Calculated properties

Task: estimate the HISS result for CdThNAs [#166].
Answer: calculated smallest direct gap 1.600 eV

Task: estimate the HSE06 hybrid DFT result for TlNbOBr4 [C2].
Answer: calculated smallest direct gap 2.106 eV

Task: estimate the HSE06 hybrid DFT result for GaB₂P₃ [#156].
Answer: calculated smallest direct gap 2.019 eV, hole mass (harmonic mean over directions) 0.281 m_e, shear modulus (Hill average) 107.0 GPa, Young's modulus (Hill average) 252.2 GPa, elastic constant C11 271.3 GPa and elastic constant C12 50.40 GPa

Task: estimate the rVV10 result for C₂H₃AgClN [#11] (at p = 1.5 GPa).
Answer: calculated smallest direct gap 3.033 eV

Task: estimate the HSE12 result for InGa2PAs2 [Cm].
Answer: calculated smallest direct gap 1.480 eV

Q: What does DD-r2SCANH give for rocksaline MoMgN₂ ((101̄0) biaxial strain, ε = +1.5%)?
A: The calculated smallest direct gap is 2.171 eV.

Q: What does DD-RSH-CAM give for Ga₂Na₂SeTe₃ [#5]?
A: The calculated smallest direct gap is 2.843 eV.

Task: estimate the WC result for H₄PbNCl₃ [#146] (shear strain of +1.12% between the [11̄00] and [0001] directions).
Answer: calculated smallest direct gap 2.891 eV

In experiments on N2 (Pa-3), the optical gap is 8.5 eV (film, 6 K, VUV absorption).
Q: What does vdW-DF3-opt1 give for elemental nitrogen (N) [#20] (at p = 2 GPa)?
A: The calculated smallest direct gap is 6.857 eV.

Q: What does PBE0 give for In₂NaI₃ [#71]?
A: The calculated smallest direct gap is 3.102 eV.

Task: estimate the DD-RSH-CAM result for Cs3RbN6Br2 [P4].
Answer: calculated smallest direct gap 7.152 eV

Q: What does r2SCAN+rVV10 give for beta-PbO2 [P42/mnm] (-0.75% uniaxial strain along [100]) (remark: doubtful: the cells may differ in a second way, such as a distortion that only some of them made, so their differences needn't come from the stated change)?
A: The calculated smallest direct gap is 0.372 eV.

Q: What does HSE06 hybrid DFT give for Ba2AgCuSb2 [P-6m2]?
A: The calculated smallest direct gap is 0.939 eV, the hole mass (harmonic mean over directions) is 0.117 m_e, the shear modulus (Hill average) is 29.68 GPa, the Young's modulus (Hill average) is 72.44 GPa, the elastic constant C11 is 98.86 GPa and the elastic constant C12 is 28.78 GPa.

Q: What does HSE06 hybrid DFT give for HfNa₂Li₂Te₄ [#21]?
A: The calculated smallest direct gap is 3.538 eV.

Task: estimate the DD-r2SCANH result for MgLaNO [Pmc21].
Answer: calculated smallest direct gap 2.676 eV

As measured, MgGeN2 (Pna21) has a band gap of 4.28 eV (film, optical transmittance).
Task: estimate the r2SCAN meta-GGA result for MgGeN2 [R3m].
Answer: calculated smallest direct gap 0.651 eV